First-principles data

Formula	Symmetry	Functional	Remark	Result	experimental value
o-silicon monophosphide	-	RPBE	it relaxed far from the starting structure	unit cell dimension a 3.558 Å; lattice constant b 20.737 Å; length of lattice vector c 18.350 Å	a = 3.526, b = 20.563, c = 13.666 Å (single crystal, 293 K, single-crystal X-ray diffraction, on the paper's own axes)
bixbyite diindium trioxide	-	optB88-vdW	-	unit cell dimension a 10.248 Å	a = 10.11 Å (cubic)
vacancy-ordered double perovskite rubidium hexabromotellurate(IV)	Fm$\bar{3}$m, no. 225	PBE0	-	unit cell dimension a 10.993 Å	a = 10.713 Å (X-ray diffraction)
cubic silicon hexaboride	-	r2SCAN+rVV10	-	unit cell dimension a 4.126 Å	a = 4.13 Å (diffraction)
CsCl-type YAg	-	HSE06+D3	-	unit cell dimension a 3.569 Å	a = 3.62 Å (CsCl type, 298 K)
Heusler Mn2VAl	Fm-3m	vdW-DF-cx	-	unit cell dimension a 5.754 Å	a = 5.909 Å (L2_1 Heusler, polycrystal, 298 K, as-cast, partial atomic disorder, X-ray diffraction)
3R-zirconium(II) chloride	-	BEEF-vdW	-	unit cell dimension a 3.425 Å; length of lattice vector c 20.404 Å	a = 3.382, c = 19.38 Å (diffraction)
HgCl$_{2}$ (corrosive sublimate)	Pnma, no. 62	r2SCAN+D4	-	unit cell dimension a 12.737 Å; lattice constant b 5.930 Å; length of lattice vector c 4.317 Å	a = 12.735, b = 5.963, c = 4.325 Å (diffraction, on the paper's own axes)
Na3MoO4Cl	P4/nmm	DFT-PBEsol	-	unit cell dimension a 7.482 Å; length of lattice vector c 5.316 Å	a = 7.494, c = 5.341 Å (296 K, diffraction)
FeB-type lanthanum monosilicide	Pnma, no. 62	DFT-PBE	-	unit cell dimension a 8.466 Å; lattice constant b 4.010 Å; length of lattice vector c 6.048 Å	a = 8.38, b = 3.99, c = 6.02 Å (diffraction, on the paper's own axes)
RbFeMo$_{2}$O$_{8}$ (rubidium iron molybdate)	P$\bar{3}$m1, no. 164	revPBE+D3	D3 may have made this false	unit cell dimension a 5.760 Å; length of lattice vector c 7.620 Å	a = 5.69, c = 7.48 Å
Ba$_{3}$Bi$_{2}$TeO$_{9}$	P$\bar{3}$c1, no. 165	rVV10	-	unit cell dimension a 6.283 Å; length of lattice vector c 14.942 Å	a = 6.183, c = 14.864 Å (diffraction)